According to PBEsol, CdMg₂CuO₄ (Pm) has a DOS within ~0.2 eV of EF of 0.375 states/eV per atom, a spin polarization around the Fermi energy of -91.46 % and a maximum atom-resolved spin moment of 0.601 Bohr magnetons.
According to PBE, ZrWO₅ (I4mm) has an electron band mass of 0.43 m0.
At the GFN1-xTB (tight binding) level, Al₃PAs₂ (Imm2) shows a volume of 21.5 Å^3/atom.
According to SCC-DFTB+LJ (tight binding), an isolated sheet of carbon (+4.8% in-plane uniaxial strain perpendicular to the shortest lattice vector) (remark: without LO-TO splitting) has a highest Γ-point phonon frequency of 1693 cm-1.
At the PBE level, Cs2TaNbO6 (Pmm2) (-2.4% biaxial strain in the (001) plane) shows a volume of 18.2 Å^3/atom.
According to PBEsol, rutile niobium dioxide (P4₂/mnm) has a mass per unit volume of 5.968 g/cm3, a ⟨dNN⟩ of 2.008 Å, an a-axis length of 4.910 Å, a unit-cell parameter c of 2.884 Å and an average Nb-site bond length (6 nearest neighbors) of 2.039 Å. As measured, NbO2 (P42/mnm) has a density of 5.9 g/cm³ (rutile type) and a = 4.84, c = 2.99 Å (rutile type, powder).
At the MACE-MPA-0 (machine-learned potential) level, Ga2ZnSnO6 (P-6m2) (remark: without LO-TO splitting) shows a highest Γ-point phonon frequency of 719 cm-1.
According to PBE, W₂Mo₈Ru₄Co (P4₂/mnm) has a magnetic moment of 0.00 μB/atom.
At the optB88-vdW level, NbMoPt6 (P-6m2) (-2% uniaxial strain along [0001]) shows a calculated E_gap of 0.00 eV.
At the LDA level, ScAlO3 (R32) (-0.75% biaxial strain in the (10-10) plane) shows a strain energy of 1.305 meV/atom and an average in-plane stress (tensile positive) of -2.884 GPa.
At the PBEsol level, Sc₂InGaO₆ (P3̄m1) (+2% equibiaxial strain in (0001)) shows a lowest zone-centre optic mode frequency (negative when imaginary) of 53.20 cm-1 and an average high-frequency dielectric constant of 4.920.
According to PET-MAD-S 1.6+D3(BJ) (machine-learned potential), wurtzite cadmium telluride has a volume of 34.6 Å^3/atom. As measured, CdTe (F-43m) has a volume of 34.01 Å³/atom (diffraction).